[DFT-HSE06] Sn3Zn14Mg4PbTe2O32 [C2]: average volume per atom = 11.5 Å³/atom
[r2SCAN+rVV10] ordered In0.125Ga0.875As [F-43m]: average volume per atom = 23.2 Å³/atom
[r2SCAN+rVV10] BeAg2O4 [P4/nmm]: average volume per atom = 11.7 Å³/atom
[r2SCAN+rVV10] Ba2PO4Br [Pbcm]: average volume per atom = 18.9 Å³/atom
[r2SCANh] ordered Zn2Ga2Ti2Sn2.5Si0.5O15 [Amm2]: average volume per atom = 11.8 Å³/atom
[DFT-r2SCAN] TaO5P [Pna21]: average volume per atom = 14.5 Å³/atom [experiment: TaO5P (P21/c): volume = 14.08 Å³/atom (diffraction)]
[DFT-r2SCAN] Be8BCl3F16 [P6/m]: average volume per atom = 16.7 Å³/atom
[DFT-r2SCAN] LaScGe [I4/mmm], no spin: average volume per atom = 25.9 Å³/atom
[DFT-r2SCAN] TcAl7Ag8F32 [P-1]: average volume per atom = 12.5 Å³/atom
[DFT-r2SCAN] RbHf4Zr2TiN8 [R-3m]: average volume per atom = 12.5 Å³/atom
[DFT-r2SCAN] AlSc8Ba16Li8Si15 [P1]: average volume per atom = 29.0 Å³/atom
[DFT-r2SCAN] SnAuPt5Ti5YGe5 [Pmm2]: average volume per atom = 18.7 Å³/atom
[r2SCAN+U] Ti7AlMg4O16 [P-1]: average volume per atom = 11.0 Å³/atom
[DFT-HSE06] FeLi2O2 [C2/m]: average volume per atom = 8.9 Å³/atom
[r2SCAN+rVV10] Ti2GeSe [Pmma]: average volume per atom = 17.7 Å³/atom
[DFT-r2SCAN] Zr7Y2O2N8 [R-3m]: average volume per atom = 12.7 Å³/atom